Calculated properties

Formula  Space group  Case  Theory  Remark  Result  measured
orthorhombic copper iron tin selenide Cu2FeSnSe4  Fmm2, #42  biaxial ε∥ = -2.4%, (100) plane  DFT-PBEsol  -  DOS near EF (about ±0.4 eV) 0.421 states/eV per atom; maximum atom-resolved spin moment 3.007 μ_B  -
HfSnGeSiO8  P-1  -  DFT (LDA)  -  lattice parameter a 4.546 angstrom; lattice parameter b 5.416 angstrom; unit-cell parameter c 5.423 angstrom; volumetric mass density 7.123 g/cm³; mean distance to the closest neighbouring atom 1.852 angstrom  -
tetragonal strontium lead tin oxide SrPbSn2O6  P4/mmm, #123  -  DFT (r2SCAN)  -  electron effective mass 0.26 m₀  -
1T''-NbTe2  -  biaxial ε∥ = -0.8%, (001) plane  r²SCAN+D3(BJ)  -  lattice parameter a 14.54 angstrom; lattice parameter b 3.637 angstrom; unit-cell parameter c 9.410 angstrom; volumetric mass density 7.419 g/cm³; mean distance to the closest neighbouring atom 2.737 angstrom; shortest Te–X distance (X in the first shell) 2.667 angstrom  NbTe2 (C2/m): a = 19.321, b = 3.634, c = 9.308 Å (295 K, powder XRD, on the paper's own axes); unstrained NbTe2 (C2/m): density 7.6 g/cm³
BaCaF2Cl2  P4mm  +1.6% uniaxial strain along [001]  PW91  -  calculated energy gap 4.99 eV  -
tetragonal TiPrO2S  P4/mmm, #123  -  DFT-PBE  not the ground state  heat of formation -2.53 eV atom⁻¹  -
AgIn  P-3m1  -  revPBE  doubtful: the k-mesh, or the interpolation on it, may be too coarse  DOS near EF (about ±0.2 eV) 0.291 states/eV per atom; average Fermi velocity 10.03 10⁵ m/s  -
B20 RuGe  P213, #198  biaxial ε∥ = +1.5%, (001) plane  DFT-PBEsol  without LO-TO splitting  highest optical phonon frequency at Γ 298 cm^-1  -
monoclinic ZrSi2N4  P21/m, #11  -  PET-OMAD-S (machine-learned potential)  -  volume per atom 12.4 Å3/atom  -
Hg3S2Se  P-3m1  -  PET-OMAD-S (machine-learned potential)  -  lowest zone-center optical phonon frequency (negative if imaginary) -92.16 cm^-1  -
tetragonal La-Al-Pb compound LaAlPb  I41md, #109  -  rev-vdW-DF2  -  volume per atom 28.5 Å3/atom  -
monoclinic sodium zinc oxide Na2Zn2O3  P21/c, #14  biaxial ε∥ = -2.4%, (100) plane  HSE06@PBE  -  calculated Eg^dir 2.874 eV  -